First-principles data

Task: estimate the r²SCAN result for Co2P-type MnFeP (remark: without LO-TO splitting).
Answer: top optical phonon 435 cm⁻¹

Q: What does r²SCAN give for tetragonal InGaN2 (space group I-42d, #122) (remark: without LO-TO splitting)?
A: The top optical phonon is 649 cm⁻¹.

Q: What does r²SCAN+rVV10 give for rhombohedral Bi3InS6 (space group R3m, #160) (remark: without LO-TO splitting)?
A: The top optical phonon is 278 cm⁻¹.

Task: estimate the r²SCAN+rVV10 result for tetragonal Sr2Ca2Bi2O (space group I4/mmm, #139) (remark: without LO-TO splitting).
Answer: top optical phonon 295 cm⁻¹

Task: estimate the r²SCAN result for tetragonal BaAgSF (space group P4/nmm, #129) (remark: without LO-TO splitting).
Answer: top optical phonon 293 cm⁻¹

Task: estimate the r²SCAN result for orthorhombic TaNb2O7F (space group Cmmm, #65) (remark: has imaginary modes; without LO-TO splitting).
Answer: top optical phonon 879 cm⁻¹

Q: What does r²SCAN+rVV10 give for monoclinic BaMnSe2 (space group P21/c, #14) (remark: without LO-TO splitting)?
A: The top optical phonon is 258 cm⁻¹.

Task: estimate the r²SCAN+rVV10 result for AgPb4O4Cl (space group P4/n) (remark: without LO-TO splitting).
Answer: top optical phonon 555 cm⁻¹

Task: estimate the r²SCAN result for monoclinic Na2Ca3Si3O10 (space group C2/c, #15) (remark: without LO-TO splitting).
Answer: top optical phonon 1026 cm⁻¹

Q: What does r²SCAN+rVV10 give for monoclinic Na2Ag3Cl8 (space group C2/m, #12) (remark: without LO-TO splitting)?
A: The top optical phonon is 284 cm⁻¹.

Task: estimate the r²SCAN+rVV10 result for monoclinic BaAg2SiTeSe3 (space group Cm, #8) (remark: has imaginary modes; without LO-TO splitting).
Answer: top optical phonon 415 cm⁻¹

Task: estimate the r²SCAN result for Cs2ZnRu(CN)6 (space group Fm-3m) (remark: has imaginary modes; without LO-TO splitting).
Answer: top optical phonon 2211 cm⁻¹

Q: What does r²SCAN+rVV10 give for MgHg4Se5 (space group I-4m2) (remark: without LO-TO splitting)?
A: The top optical phonon is 290 cm⁻¹.

Task: estimate the r²SCAN+U result for monoclinic FeAu2F8 (space group P21/c, #14) (remark: has imaginary modes; without LO-TO splitting).
Answer: top optical phonon 564 cm⁻¹

Q: What does r²SCAN+rVV10 give for monoclinic K4CuAgAs2 (space group C2/m, #12) (remark: without LO-TO splitting)?
A: The top optical phonon is 268 cm⁻¹.

Task: estimate the r²SCAN result for monoclinic Nd4Cu2O7 (space group C2/m, #12) (remark: without LO-TO splitting).
Answer: top optical phonon 629 cm⁻¹

Q: What does r²SCAN+rVV10 give for orthorhombic Tl3Cd2I7 (space group Pbam, #55) (remark: has imaginary modes; without LO-TO splitting)?
A: The top optical phonon is 169 cm⁻¹.

Q: What does r²SCAN+U give for monoclinic RbCrV2O7 (space group P2/c, #13) (remark: without LO-TO splitting)?
A: The top optical phonon is 1043 cm⁻¹.

Q: What does r²SCAN give for NiV4S8 (space group C2/m) (remark: has imaginary modes; without LO-TO splitting)?
A: The top optical phonon is 430 cm⁻¹.

Task: estimate the r²SCAN result for orthorhombic Y5Si4 (space group Pnma, #62) (remark: without LO-TO splitting).
Answer: top optical phonon 350 cm⁻¹

Task: estimate the r²SCAN result for orthorhombic KSbF4 (space group Pmmn, #59) (remark: without LO-TO splitting).
Answer: top optical phonon 560 cm⁻¹

Q: What does r²SCAN give for orthorhombic CaMgGeO4 (space group Pnma, #62) (remark: without LO-TO splitting)?
A: The top optical phonon is 779 cm⁻¹.

Task: estimate the r²SCAN result for cubic Si3As4 (space group P-43m, #215) (remark: without LO-TO splitting).
Answer: top optical phonon 432 cm⁻¹

Measurements on KNaNbOF5 (P4/nmm) find a highest zone-centre phonon of 975 cm⁻¹ (ATR infrared spectroscopy).
Q: What does r²SCAN give for tetragonal KNaNbOF5 (space group P4/nmm, #129) (remark: without LO-TO splitting)?
A: The top optical phonon is 978 cm⁻¹.

Task: estimate the r²SCAN result for monoclinic Ca2Ge3O8 (space group C2/m, #12) (remark: without LO-TO splitting).
Answer: top optical phonon 710 cm⁻¹

Task: estimate the r²SCAN result for perovskite PrRhO3 (remark: without LO-TO splitting).
Answer: top optical phonon 613 cm⁻¹

Task: estimate the r²SCAN result for orthorhombic Ag2CuTaS4 (space group Pmn21, #31) (remark: without LO-TO splitting).
Answer: top optical phonon 427 cm⁻¹

Q: What does r²SCAN+rVV10 give for orthorhombic vanadium pentafluoride (space group Pnma, #62) (remark: has imaginary modes; without LO-TO splitting)?
A: The top optical phonon is 828 cm⁻¹.

Task: estimate the r²SCAN+U result for monoclinic Ba3CrSn2O9 (space group C2/m, #12) (remark: without LO-TO splitting).
Answer: top optical phonon 755 cm⁻¹

Task: estimate the r²SCAN result for dissakisite-(La) (CaLaMgAl2Si3O12(OH)) (remark: without LO-TO splitting).
Answer: top optical phonon 3314 cm⁻¹

Experimentally, AlSb (F-43m) has a highest zone-centre phonon of 319 cm⁻¹ (infrared reststrahlen reflectivity).
Q: What does r²SCAN+rVV10 give for tetragonal aluminum antimonide (space group P42/mnm, #136) (remark: without LO-TO splitting)?
A: The top optical phonon is 334 cm⁻¹.

Q: What does r²SCAN give for monoclinic GaAl(PO4)2 (space group C2, #5) (remark: without LO-TO splitting)?
A: The top optical phonon is 1207 cm⁻¹.